revPBE gives orthorhombic TiNbGe$_{2}$ (Cmmm) (remark: doubtful: it includes the strain energy of another functional's geometry) a formation energy of -0.28 eV/atom.
PET-MAD-S 1.6+D3(BJ) (machine-learned potential) gives trigonal Al$_{4}$TeSe$_{2}$S (P3m1) a minimum optical phonon frequency ω$_{min}$ at the Γ point (imaginary modes negative) of 22.49 cm⁻¹.
GFN1-xTB (tight binding) gives Sn2GeSi (P-4m2) (-1% biaxial strain in the (001) plane) (remark: without LO-TO splitting) a maximum zone-center phonon frequency (no LO-TO splitting) of 340 cm⁻¹.
DFT (PBEsol) predicts that orthorhombic ScTaO$_{2}$ (Pnnm) (-0.5% (100) biaxial strain) has a longest O–X distance (X = first-shell neighbor) of 2.241 Å and a (100) out-of-plane strain of 0.297 %.
DFT (PBE) predicts that orthorhombic TaWN$_{2}$ (Imm2) has a lattice parameter a of 2.924 Å, a lattice parameter b of 5.777 Å, a unit-cell edge length c of 5.041 Å, a crystal density of 15.32 g/cc, an average distance from each atom to its closest neighbor of 2.207 Å and a minimum first-shell coordination distance d$_{min}$ of Ta of 2.213 Å.
PET-OMat-S (machine-learned potential) predicts that trigonal TiSi$_{3}$C$_{4}$ (P3m1) has a mean atomic volume of 11.2 Å³/atom.
HSE06 hybrid DFT gives trigonal Ga$_{3}$Al$_{3}$As$_{5}$Sb (P3m1) (-2% (0001) biaxial strain) a theoretical smallest direct gap of 0.754 eV.
r2SCAN meta-GGA gives tetragonal CsK$_{2}$Mn$_{2}$F$_{7}$ (I4/mmm) a largest atomic spin magnetic moment of 4.600 μ_B.
DFT (PBE) predicts that orthorhombic Ba$_{2}$OBr$_{2}$ (Cmmm) has a lattice parameter a of 5.641 Å, a lattice parameter b of 15.03 Å, a unit-cell edge length c of 3.780 Å, a crystal density of 4.668 g/cc and an average distance from each atom to its closest neighbor of 2.957 Å.
DFT (PBEsol) gives tetragonal SrFeSiO$_{2}$ (P4/mmm) a crystal density of 4.711 g/cc, an average distance from each atom to its closest neighbor of 2.231 Å, a lattice parameter a of 4.076 Å, a unit-cell edge length c of 4.318 Å and a Si-site bond length averaged over the 2 nearest neighbours of 2.159 Å.
DFT (PBE) gives orthorhombic FeCoPdNi (Pmmm) (+1.5% uniaxial deformation along [010]) a mean atomic volume of 12.4 Å³/atom.
DFT (PBEsol) gives orthorhombic TaNbW$_{2}$Mo$_{2}$ (Amm2) (+1.6% (100) biaxial strain) a mean density of states in a window of roughly ±0.2 eV centred on E$_{F}$ of 0.491 states/eV per atom, an elastic strain energy of 11.87 meV per atom and a mean in-plane stress (negative in compression) of 7.427 GPa.
DFT (PBE) predicts that Ni2CuSn (P-6m2) has a formation energy of 0.24 eV/atom.
GLLB-SC gives SnSi3O8 (C2/m) (+1% biaxial strain in the (100) plane) a theoretical energy gap of 5.87 eV.
DFT-LDA gives tetragonal aluminium antimonide (AlSb) (I-4m2) a mean atomic volume of 22.4 Å³/atom. Experiment gives AlSb (F-43m) a volume of 28.86 Å³/atom (diffraction).
non-SCC DFTB (tight binding) gives 3C-carborundum (+2.4% uniaxial deformation along [110]) an elastic strain energy of 7.598 meV per atom and a uniaxial stress (tension positive) of 9.184 GPa.
WC gives trigonal ordered In$_{0.5}$Ga$_{0.5}$N (P3m1) a mean atomic volume of 13.4 Å³/atom.
HSE06+D3(BJ) predicts that trigonal ordered Cs$_{0.5}$Li$_{1.5}$O (P-3m1) has a theoretical energy gap of 3.31 eV.
DFT (PBEsol) gives orthorhombic ordered Sn$_{0.5}$Ge$_{0.5}$ (I2$_{1}$2$_{1}$2$_{1}$) (-0.8% (001) biaxial strain) a mean density of states in a window of roughly ±0.2 eV centred on E$_{F}$ of 0.059 states/eV per atom, an elastic strain energy of 1.077 meV per atom and a mean in-plane stress (negative in compression) of -0.689 GPa.
MACE-MPA-0 (machine-learned potential) gives tetragonal Ba$_{2}$ZrTaO$_{6}$ (P4/mmm) a bulk modulus K of 149 GPa.
r2SCAN meta-GGA predicts that orthorhombic BaHfV$_{2}$O$_{7}$ (Imma) has a crystal density of 6.575 g/cc, an average distance from each atom to its closest neighbor of 1.977 Å, a lattice parameter a of 6.917 Å, a lattice parameter b of 7.314 Å, a unit-cell edge length c of 10.58 Å and a V-site bond length averaged over the 6 nearest neighbours of 1.981 Å.
DFT (PBEsol) gives rhombohedral Be$_{2}$Ir$_{4}$GaAl (R-3m) a formation energy of -0.63 eV/atom.
r2SCAN meta-GGA predicts that monoclinic AgBiO$_{2}$ (P2$_{1}$/m) (remark: doubtful: it includes the strain energy of another functional's geometry) has a structural energy difference relative to the P4mm form of -219.7 meV per atom.
HSE06@PBE predicts that monoclinic K$_{4}$P$_{3}$Br$_{3}$ (Cm) has a theoretical energy gap of 2.64 eV.